formula  space group  system  method  remark  result  expt.
ScNi<sub>2</sub>Ge<sub>2</sub>  I4/mmm  in the ScNi<sub>2</sub>Si<sub>2</sub> lattice  PBEsol  -  density of states within about 0.2 eV of the Fermi energy 0.694 states/eV per atom  -
Sn<sub>6</sub>Se<sub>2</sub>TeS<sub>3</sub>  C2  -  HSE06  -  calculated band gap 0.00 eV  -
BaScSiF  P4/nmm  +1.5% biaxial strain in (100), no Poisson relaxation  HISS  without LO-TO splitting  maximum zone-center phonon frequency (no LO-TO splitting) 321 cm^-1  -
In<sub>3</sub>YSb<sub>2</sub>Te<sub>6</sub>  Cm  -  PET-OMAD-S (machine-learned potential)  -  average volume per atom 32.2 A^3/atom  -
FeTaO4  I-4m2  -  HSE06  -  net spin moment 0.00 μB per atom  -
Cs<sub>2</sub>KInCl<sub>6</sub>  R-3  -  r²SCAN  -  maximum zone-centre phonon frequency ω<sub>max</sub> of the modelled cell 287.2 cm^-1  -
GaBrI<sub>2</sub>  Cm  -  LDA  -  effective mass of electrons 0.38 mₑ  -
Bi6S2Se2Te5  C2/m  -  rVV10  -  bulk modulus 32 GPa  -
Fe<sub>2</sub>As<sub>2</sub>O<sub>7</sub>  C2/m  -  PBEsol  without LO-TO splitting  maximum zone-center phonon frequency (no LO-TO splitting) 849 cm^-1  -
Y<sub>2</sub>Au<sub>3</sub>Si  R-3m  -  r²SCAN+SOC  -  average volume per atom 19.7 A^3/atom  -
Ag2CO3  P21/m  at 10 GPa  MACE-MPA-0 (machine-learned potential)  without LO-TO splitting  maximum zone-center phonon frequency (no LO-TO splitting) 1487 cm^-1  -
Mn2CoIn  F-43m  -1% biaxial strain in the (111) plane  PBEsol  not the ground state  density of states within about 0.2 eV of the Fermi energy 0.979 states/eV per atom; average electron speed at the Fermi level 2.440 10⁵ m/s; degree of spin polarisation around E<sub>F</sub> -43.55 %; maximum spin magnetic moment on a single atom 3.310 Bohr magnetons; elastic strain energy 2.365 meV/atom; average of the two in-plane principal stresses (tension taken as positive) -2.459 GPa  -
Ag<sub>3</sub>CuAl<sub>2</sub>  P3m1  -  r²SCAN  -  average volume per atom 15.9 A^3/atom  -
LaPt<sub>2</sub>Al<sub>2</sub>  P4/mmm  in the LaPt<sub>2</sub>Zn<sub>2</sub> lattice  HSE06  -  calculated band gap 0.00 eV  -
T′-La2CuO4  I4/mmm  -  r²SCAN+SOC  -  density of states within about 0.2 eV of the Fermi energy 0.109 states/eV per atom  -
LaMgSi  I41md  -  r²SCAN  without LO-TO splitting  maximum zone-center phonon frequency (no LO-TO splitting) 369 cm^-1  -
CsVAs<sub>2</sub>  Fd-3m  -  r²SCAN  -  calculated band gap 0.00 eV  -
cubic barium difluoride  -  (110)-plane biaxial strain: -0.8%  r²SCAN  -  elastic strain energy 1.115 meV/atom; average of the two in-plane principal stresses (tension taken as positive) -0.818 GPa  -
Hg<sub>2</sub>MgZn<sub>3</sub>S<sub>4</sub>Se<sub>2</sub>  Pm  -  PBEsol  -  maximum zone-centre phonon frequency ω<sub>max</sub> of the modelled cell 343.4 cm^-1; alloy formation enthalpy from the R3m parent compounds HgZn<sub>2</sub>S<sub>2</sub>Se and HgMg<sub>2</sub>S<sub>2</sub>Se 5.036 meV/atom  -
CaMg<sub>2</sub>H<sub>6</sub>  P4/mmm  -  PBEsol  without LO-TO splitting  maximum zone-center phonon frequency (no LO-TO splitting) 1728 cm^-1  -
Ga3Al2N5  I-4m2  -  TPSS  -  calculated direct gap E<sub>g</sub>,dir 2.433 eV  Al0.4Ga0.6N (alloy, wurtzite, P63mc): band gap = 4.22 eV (film, 295 K, optical transmission)
Y<sub>3</sub>Ru<sub>2</sub>Ni  P4/mmm  -  LDA  doubtful: it includes the strain energy of another functional's geometry  ΔE<sub>f</sub> -0.31 eV per atom  -
cubic RhKCs2H6  Fm-3m  -  MACE-MPA-0 (machine-learned potential)  -  ΔE<sub>f</sub> -0.34 eV per atom  -
BeCdZn2Se4  R3m  -  PBEsol  -  lowest zone-center optical phonon frequency (negative if imaginary) 32.92 cm^-1  -
CoInO<sub>4</sub>  P2<sub>1</sub>/c  in the IrInO<sub>4</sub> lattice  r²SCAN  -  net spin moment 0.33 μB per atom  -
MgSn<sub>4</sub>Se<sub>5</sub>  R-3m  (0001)-plane biaxial strain: -1%  PBEsol  -  lowest zone-center optical phonon frequency (negative if imaginary) 42.12 cm^-1  -
cobalt disilicide  I4/mcm  -  HSEsol  -  density of states within about 0.2 eV of the Fermi energy 0.236 states/eV per atom  -
Sn<sub>3</sub>GeSi<sub>6</sub>  R3m  -  PBEsol  without LO-TO splitting  maximum zone-center phonon frequency (no LO-TO splitting) 453 cm^-1  -
MgSc<sub>2</sub>GeO<sub>6</sub>  P-3m1  (0001)-plane biaxial strain: -1.6%  rigid-ion Morse (force field)  without LO-TO splitting  maximum zone-center phonon frequency (no LO-TO splitting) 935 cm^-1  -
Ba<sub>2</sub>P  Fm-3m  -  HSE06  -  bulk modulus 31 GPa  -
TaPt<sub>2</sub>SSe<sub>5</sub>  P3m1  (0001)-plane biaxial strain: +1.6%  HSE06+D3(BJ)  -  average volume per atom 19.9 A^3/atom  -
lithium aluminum disulfide  I-42d  -  r²SCAN  -  length of lattice vector a 5.569 Å; lattice parameter c 10.21 Å; ρ 2.056 g/cc; mean nearest-neighbour distance 2.305 Å; average distance from Al to its 4 nearest neighbors 2.260 Å  -